- MgZn3S2Se2 (space group P3m1), +1% axial strain in the [1-100] direction: PBE0@PBE computed smallest direct gap 3.356 eV
- TiNbO4 (space group Cmmm), +1% biaxial strain in the (001) plane: DFT (PBEsol) lattice constant a 6.687 Å, lattice constant b 6.826 Å, lattice constant c 2.926 Å, density 5.091 g/cm³, mean distance to the nearest neighbour 1.989 Å, shortest distance from Nb to its first shell of neighbours 2.025 Å
- LiEu4B3N6 (space group Im-3m): PBE+U largest spin moment on one atom 6.720 μB
- TaSe2, two-dimensional crystal, uniaxial ε = -1.5% along the shortest lattice translation: DFT (PBEsol) density of states within about 0.2 eV of the Fermi level 0.789 states/eV per atom, energy relative to the unstrained cell 2.549 meV/atom, uniaxial stress, positive in tension -1.489 N/m
- Cs2Pb2Br3I3 (space group Pmmm): DFT (PBEsol) computed smallest direct gap 1.361 eV; vs lab value: Cs2Pb2Br3I3 (alloy, Pnma): band gap = 2.17 eV (film, 295 K, optical absorption)
- ScAlN2 (space group P-4m2): DFT (PBE) volume 12.6 Å³/atom
- YSnGe (space group Cmcm): DFT-LDA volume 22.3 Å³/atom
- YScIn2N4 (space group Cm), sheared by +1.5% between the [001] and [010] axes: GLLB-SC (remark: doubtful) hole mass (harmonic mean over directions) 0.648 m_e
- La2AlInGeSi (space group Imm2): DFT-LDA density of states within about 0.2 eV of the Fermi level 0.239 states/eV per atom
- Al4TeSe2S, two-dimensional crystal, uniaxial ΔL/L_0 = +2% along the in-plane direction orthogonal to a shortest lattice vector: DFT (PBEsol) lattice constant a 3.749 Å, lattice constant b 6.626 Å, mean distance to the nearest neighbour 2.439 Å, height between the outermost atoms 5.078 Å, shortest distance from Te to its first shell of neighbours 2.621 Å, longest distance from Te to its first shell of neighbours 2.645 Å
- Ge4Si5C5 (space group Cm), -3.6% axial strain in the [100] direction: TPSS density of states within about 0.4 eV of the Fermi level 0.097 states/eV per atom
- PdTe2 (space group P-3m1), -1% uniaxial strain along [1-100]: DFT (PBEsol) (remark: without LO-TO splitting) highest zone-center phonon frequency 186 cm-1